Within GGA-PBEsol, CaFeSn (space group P4/nmm) is found to have a D_calc of 5.360 g/cm³, an average distance from each atom to its closest neighbor of 2.796 Å, an a of 4.225 Å, a c-axis lattice parameter of 7.451 Å and a Fe-site bond length averaged over the 4 nearest neighbours of 2.640 Å.
Cu4PtNi (space group Pm) was studied in r²SCAN, where its formation energy per atom equals -0.05 eV/atom.
Within PET-OMat-S (machine-learned potential), Rh5VNb4 (space group P4/mmm, #123) is found to have an isotropic shear modulus μ (Hill approximation) of 74.81 GPa, a polycrystalline Young's modulus (Hill) of 200.7 GPa, an elastic stiffness c11 of 338.0 GPa, an elastic stiffness c12 of 110.0 GPa, an elastic stiffness c13 of 170.7 GPa and an elastic stiffness c33 of 321.4 GPa.
titanite-type CaSi2O5 (space group C2/c, #15) was studied in GGA-PBEsol, where its formation energy per atom equals -3.01 eV/atom. As measured, CaSi2O5 (P-1) has a formation enthalpy of -2483 kJ/mol, or -3.217 eV per atom (by high-temperature oxide melt calorimetry).
Within HSE, SnCd2HgS4 (space group I-42m) is found to have a formation energy per atom of -0.42 eV/atom.
Within B3LYP, Hf3ZrO8 (space group Pm) is found to have a computed VBM–CBM gap of 5.23 eV.
AuCuSb2O2Se2 (space group P-4m2) was studied in r²SCAN, where its D_calc equals 8.381 g/cm³, its average distance from each atom to its closest neighbor equals 2.473 Å, its a equals 3.814 Å, its c-axis lattice parameter equals 9.450 Å and its Sb-site bond length averaged over the 4 nearest neighbours equals 2.263 Å.
Within PET-OMat-S (machine-learned potential), Ir4Zr3Ge4 (space group Immm, #71) is found to have a bulk elastic modulus of 183 GPa.
Within PET-OMat-S (machine-learned potential), Zr2PtNi (space group Amm2) is found to have a formation energy per atom of -0.78 eV/atom.
Within LDA, C9H14Cl6N2O4 (space group P2_1, #4) (remark: doubtful: it includes the strain energy of another functional's geometry) is found to have a formation energy per atom of -0.55 eV/atom.
Within GGA-PBEsol, TiSeO (space group P3_1, #144) (constrained to the GeSeO lattice) is found to have an elastic stiffness c44 of -10.72 GPa.
Within HSE, Mn2LaSiN (space group Cmcm, #63) (+0.75% uniaxial deformation along [100]) is found to have a magnetization M of 0.00 μ_B/atom.
CoLaGe3 (space group I4mm, #107) (biaxially strained by +2% in the (001) plane) was studied in HSE, where its mean density of states in a window of roughly ±0.2 eV centred on EF equals 0.277 states/eV per atom.
MoCo2NiSi5 (space group Cm) was studied in BEEF-vdW, where its computed VBM–CBM gap equals 0.00 eV.
Within MS2, CrRh2S4 (space group Fd-3m) is found to have a magnetization M of 0.00 μ_B/atom.
Within RPA@r2SCAN, HfRuRhIn (space group P42/mmc) is found to have an energy relative to the F-43m ordering of 2.212 meV atom⁻¹.
SrO2 (strontium peroxide) (space group I4/mmm, #139) (at 3 GPa) was studied in HSE06+BSE, where its binding energy of the lowest zero-momentum exciton equals 1.562 eV and its 589 nm refractive index with excitonic contributions included equals 1.892.
Hf3Si3N8 (space group C2, #5) was studied in r²SCAN, where its formation energy per atom equals -1.45 eV/atom.
FeNbTi3 (space group C2/m, #12) was studied in r²SCAN, where its formation energy per atom equals -0.03 eV/atom.
Within r²SCAN, AlBaTe2F (space group P4/mmm, #123) is found to have a mean density of states in a window of roughly ±0.2 eV centred on EF of 0.212 states/eV per atom, an isotropic shear modulus μ (Hill approximation) of 34.90 GPa, a polycrystalline Young's modulus (Hill) of 85.80 GPa, an elastic stiffness c11 of 97.52 GPa, an elastic stiffness c12 of 29.98 GPa and an elastic stiffness c13 of 30.48 GPa.
Within HSE, Zn2Pb6TeSSe6 (space group I4mm, #107) is found to have a computed Eg^dir of 0.503 eV.
Within r²SCAN, NiPt4Ti5Ge5 (space group R3m, #160) (at 1.5 GPa) is found to have an electron effective mass of 2.36 m0.
LiInO (space group Pmmm, #47) (at 2.5 GPa) was studied in LDA, where its computed VBM–CBM gap equals 0.00 eV.
Zr3Cd2O8 (space group C2/m, #12) (biaxially strained by +1% in the (010) plane) was studied in HSE, where its average volume per atom equals 14.4 Å^3/atom.